Calculated properties

Q: What does r2SCAN give for Bi2Au3Y3Sb2 (space group I213, #199)?
A: The theoretical density is 10.06 g cm⁻³, the E_compound − E_competing phases is 21 meV atom⁻¹ and the cohesive energy (E_coh) is 4.07 eV/atom.

Q: What does r²SCAN+rVV10 give for Be8P2Se5 (space group P42/nmc, #137)?
A: The theoretical Kane energy EP of the lowest direct interband transition is 0.00 eV.

Q: What does r2SCAN give for GaHgLiF6 (space group P-31c, #163)?
A: The theoretical density is 5.89 g cm⁻³, the E_compound − E_competing phases is -6 meV atom⁻¹ and the cohesive energy (E_coh) is 3.68 eV/atom.

Task: estimate the r2SCAN result for tetradymite-type Sb2Te2S.
Answer: heat of formation -0.2 eV/atom

Task: estimate the r²SCAN+D4 result for Al(SeH)Se (space group Pm).
Answer: heat of formation -0.6 eV/atom

Task: estimate the HSE06 result for RhMgKF6 (space group P312, #149).
Answer: theoretical min. direct gap 4.64 eV

Task: estimate the r2SCAN result for Sc15La17O48 (space group P-1, #2).
Answer: optical dielectric constant 4.62, frequency of the softest optical mode at the Brillouin-zone center 47 cm⁻¹, highest Γ-point phonon frequency including LO–TO splitting 666 cm⁻¹ and average frequency ω_avg of the polar lattice vibrations 132 cm⁻¹

Task: estimate the PBEsol result for Ru3LuB2 (space group P6/mmm, #191).
Answer: volume per atom 13 A^3/atom
In experiments on it, the volume is 12.88 Å³/atom (diffraction).

Q: What does r2SCAN give for KZn2ScTe4 (space group P-3m1)?
A: The optical dielectric constant is 7.36, the minimum optical vibrational frequency is 33 cm⁻¹, the highest Γ-point phonon frequency including LO–TO splitting is 253 cm⁻¹, the maximum refractive index n over all polarization directions is 2.82 and the largest principal Born effective charge of Sc is 4.45 e.

Task: estimate the PBEsol result for NbLiB4 (space group P6/mmm, #191).
Answer: resistivity ρ at 300 K 10 μΩ·cm

Task: estimate the r²SCAN+D4 result for AsTeI (space group C2/m, #12).
Answer: volume per atom 32 A^3/atom

Q: What does r²SCAN+rVV10 give for Ba2ThS6 (space group P42/nmc)?
A: The magnetization M is 0.0 μ_B/atom.